First-principles data

LiSi2N3 (Cmc21) | GGA-PBEsol (remark: doubtful: it includes the strain energy of another functional's geometry) | E_f: -1.21 eV atom⁻¹
Ti3TaNbRu5 (Pm) | BLYP | E_f: -0.60 eV atom⁻¹
strontium chloride (Pnnm) | PET-OMAD-S (machine-learned potential) | E_f: -2.50 eV atom⁻¹; vs experiment: SrCl2 (Fm-3m): formation enthalpy -828.7 kJ/mol, or -2.863 eV/atom (298 K, experimental value from the JANAF tables)
ditantalum nitride (P-31m) | GGA-PBEsol | E_f: -1.07 eV atom⁻¹; vs experiment: formation enthalpy -270.7 kJ/mol, or -0.9352 eV/atom (298.15 K, combustion bomb calorimetry)